Calculated properties

DFT (PBEsol) gives MnCo$_3$ (space group R$\bar{3}$m) (remark: doubtful) a single-crystal elastic constant C12 of 148.5 GPa, a single-crystal elastic constant C13 of 76.48 GPa, a single-crystal elastic constant C33 of 472.6 GPa, a single-crystal elastic constant C44 of 121.6 GPa, a maximum site-projected spin moment of 1.482 Bohr magnetons and a Hill-averaged Poisson ratio of 0.247. Experiment gives Co0.75Mn0.25 (alloy, Fm-3m) an ordered moment of 0.6 μB (for Co, average moment).

PET-OMat-S (machine-learned potential) gives KScTeSe (space group P1) a volume per atom of 30 Å³/atom.

HSE06+D3 predicts that alpha-N (space group Pa-3) (at 1 GPa) (remark: doubtful: two programs disagree under rVV10) has a lattice parameter a of 5.286 angstrom, a smallest first-neighbour distance of nitrogen of 1.101 angstrom, a maximum distance from N to its first-shell neighbors of 1.101 angstrom and a volume change of -13.41 %. When N (α, Pa-3) at ambient pressure is measured, a = 5.661 Å (below -237.6 C).

r2SCAN+rVV10 gives YRu$_2$P$_2$ (space group I4/mmm) (remark: doubtful: it includes the strain energy of another functional's geometry) a formation energy of -1.1 eV/atom.